{"formula": "Ca4AgIn3", "sg": "P4/mmm", "xc": "r2SCAN", "width of hyperbolic range [eV]": 0.00, "mean interband ε2 from 800 to 2500 nm": 20}
{"formula": "Pd4Pt2Zn", "sg": "C2/m, monoclinic", "xc": "r2SCAN", "states at the Fermi level [per eV per atom]": 1.13}
{"formula": "NaGdTe2", "sg": "R-3m, rhombohedral", "xc": "r2SCAN+rVV10", "volume [Å³ per atom]": 32}
{"formula": "Sc4AgS2", "sg": "Cmcm", "xc": "r2SCAN", "states at the Fermi level per eV per atom of its element (Sc 3d)": 0.69, "states at the Fermi level per eV per atom of its element (Ag 4d)": 0.054, "states at the Fermi level per eV per atom of its element (S 3p)": 0.040}
{"formula": "Rh6CuAl5", "sg": "Cmmm, orthorhombic", "xc": "r2SCAN", "plasma frequency [eV]": 4.31, "rms Fermi velocity [×10⁵ m/s]": 6.19, "resistivity times mean free path [×10⁻¹⁶ Ω m²]": 18.0, "lowest plasma frequency [eV]": 4.02, "highest plasma frequency [eV]": 4.49, "resistivity times mean free path along best axis [×10⁻¹⁶ Ω m²]": 16.9}
{"formula": "Ba2CoUO6", "sg": "Fm-3m, cubic", "xc": "r2SCAN+U", "distance to the next valence band of its spin [eV]": 0.00}
{"formula": "SrBi2B4O10", "sg": "P-1, triclinic", "xc": "r2SCAN", "electron density of states mass [m_e]": 5.2, "effective density of conduction states at 300 K [per cm³]": 2.9e+20, "distance to the next conduction band [eV]": 0.08, "hole mass [m_e]": 3.7, "hole density of states mass [m_e]": 7.0, "effective density of valence states at 300 K [per cm³]": 4.7e+20}
{"formula": "MgAg3Au4", "sg": "I4/mmm, tetragonal", "xc": "r2SCAN", "interband ε2 (3 eV)": 5.3, "interband ε2 (5 eV)": 4.5}
{"formula": "Mg2MnHfO6", "sg": "R3, rhombohedral", "xc": "HSE06", "computed least direct gap [eV]": 3.71, "computed band gap with spin-orbit coupling [eV]": 3.61}
{"formula": "C14H14CdN4O4", "sg": "Iba2, orthorhombic", "xc": "r2SCAN+rVV10 shifted to the HSE06 gap", "refractive index at long wavelengths": 1.85, "electronic permittivity": 3.41, "refractive index at 589 nm": 1.93, "birefringence at long wavelengths": 0.464, "birefringence at 589 nm": 0.573, "Abbe number": 13}
{"formula": "Nb2Ru", "sg": "P-3m1, trigonal", "xc": "r2SCAN", "bulk modulus [GPa]": 228}
{"formula": "ErRuGe", "sg": "Pnma, orthorhombic", "xc": "r2SCAN", "field gradient Vzz (Ru) [×10²¹ V/m²]": 5.87, "field gradient's asymmetry (Ru)": 0.22, "quadrupole coupling size (Ru) [MHz]": 65.3, "highest NQR line (Ru) [MHz]": 19.4, "field gradient Vzz (Ge) [×10²¹ V/m²]": 5.86, "field gradient's asymmetry (Ge)": 0.11}
{"formula": "Ca6YS8", "sg": "Fm-3m, cubic", "xc": "r2SCAN", "nearest neighbours (Y–S) [Å]": 2.73, "nearest neighbours (Ca–S) [Å]": 2.84}
{"formula": "NiAlCrO4", "sg": "P4_122, tetragonal", "xc": "r2SCAN+U", "formation energy [eV per atom]": -2.4}
{"formula": "Mg2V(PO4)(P2O7)", "sg": "P21/c", "xc": "HSE06", "sizes of the largest moments within atomic spheres (V) [μB]": 1.53}
{"formula": "Y2Ni4Ga3Ge", "sg": "P-4m2", "xc": "r2SCAN", "volume [Å³ per atom]": 16}
{"formula": "Y3GaS6", "sg": "Cmc2_1, orthorhombic", "xc": "r2SCAN", "bulk modulus [GPa]": 69}
{"formula": "PbV2O6", "sg": "Pnma, orthorhombic", "experimental value": "density = 5.88 g/cm³, formation enthalpy = -1842 kJ/mol (room-temperature solution calorimetry)", "xc": "r2SCAN", "energy above hull [meV/atom]": 11, "cohesive energy [eV/atom]": 5.54, "density [g/cm³]": 5.89, "formation energy with spin-orbit coupling [eV/atom]": -2.253}
{"formula": "YMn3Si2", "sg": "C2/m, monoclinic", "xc": "r2SCAN", "log moment slope with log volume": 1.32, "hydrostatic bulk modulus [GPa]": 77.1}
{"formula": "C15H9F5N2O2SSe", "sg": "P-1, triclinic", "xc": "r2SCAN+rVV10", "volume [Å³ per atom]": 11}
{"formula": "C14 TiMn2", "xc": "r2SCAN", "log moment slope with log volume": 1.83, "hydrostatic bulk modulus [GPa]": 86.4}
{"formula": "SrRuSb2", "sg": "P4/nmm, tetragonal", "xc": "r2SCAN+rVV10", "unscreened plasma energy of free electrons [eV]": 4.92, "least unscreened plasma energy over polarisations [eV]": 0.89, "lowest plasmon [eV]": 14.21, "plasmonic quality −ε1/ε2 at 633 nm": 0.47, "sunlight absorbed by an opaque piece [%]": 43, "daylight through a 10 nm film [%]": 39}
{"formula": "Pd5Si", "sg": "Cmcm, orthorhombic", "xc": "r2SCAN", "nearest neighbours (Pd–Si) [Å]": 2.45, "nearest neighbours (Pd–Pd) [Å]": 2.64}
{"formula": "C16H16O5", "sg": "P2_1, monoclinic", "xc": "r2SCAN+rVV10", "volume [Å³ per atom]": 9}
{"formula": "C17H11BCl2F2N2O2", "sg": "P-1", "xc": "r2SCAN+rVV10", "volume [Å³ per atom]": 10}
{"formula": "TiTeS", "sg": "P3m1, trigonal", "xc": "r2SCAN+rVV10", "plasma frequency [eV]": 1.69, "rms Fermi velocity [×10⁵ m/s]": 2.71, "resistivity times mean free path [×10⁻¹⁶ Ω m²]": 53.4, "lowest plasma frequency [eV]": 0.54, "highest plasma frequency [eV]": 2.04, "resistivity times mean free path along best axis [×10⁻¹⁶ Ω m²]": 38.4}
{"formula": "Ti3FeRu2", "sg": "P4/mmm, tetragonal", "xc": "r2SCAN", "shear modulus [GPa]": 108, "Young's modulus [GPa]": 275, "Poisson ratio": 0.27, "density [g/cm³]": 7.94, "hydrostatic bulk modulus [GPa]": 201, "universal anisotropy index": 0.46}
{"formula": "Ba3La3ScTe8", "sg": "R-3m", "xc": "r2SCAN+rVV10", "reflectance (450 nm) [%]": 29, "reflectance (550 nm) [%]": 21, "reflectance (633 nm) [%]": 17, "reflectance (650 nm) [%]": 16}
{"formula": "TlCoNbSe3", "sg": "P21/m", "xc": "r2SCAN", "band centre from the valence band top (filled shells, Nb 4d) [eV]": -3.22, "electrons per atom (filled shells, Se 4p)": 4.5, "band centre from the valence band top (filled shells, Se 4p) [eV]": -3.70}
{"formula": "Na3CaEu2BiSb2", "sg": "Amm2", "xc": "r2SCAN+rVV10", "quadrupole coupling size (Eu) [MHz]": 232, "highest NQR line (Eu) [MHz]": 69.4, "field gradient Vzz (Bi) [×10²¹ V/m²]": -25.8, "field gradient's asymmetry (Bi)": 0.15, "quadrupole coupling size (Bi) [MHz]": 263, "highest NQR line (Bi) [MHz]": 43.8}
{"formula": "Sr2MgRuO6", "sg": "Fm-3m, cubic", "xc": "r2SCAN", "mean spins with what they induce (Ru) [μB]": 1.98}
{"formula": "EuRuGeSi", "sg": "P2_1/m, monoclinic", "xc": "r2SCAN", "volume [Å³ per atom]": 19}